Simulation summary

Ba8Al12O25 [P-43m] was studied in HSE06, where its total magnetic moment per atom equals 0.00 Bohr magnetons per atom. Within r2SCAN, Co4Pt23 [P-31m] is found to have an enthalpy of formation of -0.07 eV per atom. Within HSE06, orthorhombic Si2BC2P [#36] is found to have a theoretical band gap Eg of 2.43 eV. cubic Hf2W3Al [#215] was studied in r2SCAN, where its theoretical band gap Eg equals 0.00 eV. triclinic PdPt3Sn4S4 [#1] was studied in HSE06, where its theoretical band gap Eg equals 0.84 eV. Within r2SCAN, Tl4ZrS4 [P-421c] is found to have a total magnetic moment per atom of 0.00 Bohr magnetons per atom. trigonal MgGa2Te2Se2 [#164] was studied in r2SCAN+rVV10, where its volume per atom equals 27.6 Å3/atom. Within an estimate of Ce³⁺'s light (PBEsol ΔSCF and a learned potential's force constants, scaled to measurement), YBO3 [R-3c] is found to have an estimated Ce³⁺ 5d–4f photoluminescence (PL) energy of 3.58 eV. orthorhombic RbCuTe [#63] was studied in HSE06, where its theoretical minimum direct band gap equals 2.97 eV. CuHg2GaTe4 [I-42m] was studied in r2SCAN+rVV10, where its volume per atom equals 30.6 Å3/atom. tetragonal NaLiO [#129] was studied in r2SCAN, where its total magnetic moment per atom equals 0.00 Bohr magnetons per atom. Within r2SCAN, hexagonal Ni7In4Ge3 [#175] is found to have a modulus of rigidity (G) of 46 GPa and a tensile modulus of 123 GPa. the tetragonal ordered K0.25Na0.75GaTe2 (100) surface [#89] was studied in band alignment in G0W0 (on r2SCAN's bands), where its G0W0 ionization potential equals 6.34 eV, its G0W0 electron affinity equals 4.96 eV, its E_CBM − E(H⁺/H₂) at pH 7 (G0W0, vacuum energy scale) equals -0.93 eV, its G0W0 driving force for oxygen evolution at pH 7 equals 1.09 eV and its limiting driving force for water splitting at pH 7 on the most stable surface (G0W0) equals -0.93 eV. Within HSE06, monoclinic mercury(II) molybdate [#15] is found to have a theoretical minimum direct band gap of 3.80 eV and a theoretical energy gap including spin-orbit interaction of 3.48 eV. Within r2SCAN, the (013) surface of Hf2Se3 [Fddd] is found to have a surface energy per unit area of 0.54 J m⁻². monoclinic RbAsS6 [#7] was studied in r2SCAN+rVV10, where its total magnetic moment per atom equals 0.00 Bohr magnetons per atom. Within r2SCAN, hexagonal actinium fluoride [#194] is found to have a total magnetic moment per atom of 0.00 Bohr magnetons per atom. tetragonal Zr2TaSi2 [#127] was studied in r2SCAN, where its volume per atom equals 17.6 Å3/atom. Within r2SCAN+rVV10, the (11-24) surface of W5N6 [P63/mcm] is found to have a surface energy per unit area of 3.15 J m⁻². The (0001) surface of Ta4GeC3 [P63/mmc] was studied in r2SCAN, where its surface energy per unit area equals 1.82 J m⁻². Within r2SCAN, the (101) surface of CrSn6Ge6Te13 [P1] is found to have a surface energy per unit area of 0.24 J m⁻². tetragonal ordered ZnSn0.5Si0.5P2 [#82] was studied in r2SCAN+rVV10, where its theoretical band gap Eg equals 1.43 eV. Within HSE06+D3, monoclinic WO2(SO4) [#14] is found to have a volume per atom of 12.5 Å3/atom. Within r2SCAN, with faces that a learned potential relaxed and DFT didn't, tetragonal Na2BaCrO5 [#140] (face: (0 0 1)) is found to have an energy of formation of a 5 nm nanocrystal based on surface slabs optimised with an ML potential instead of DFT of -2.118 eV per atom.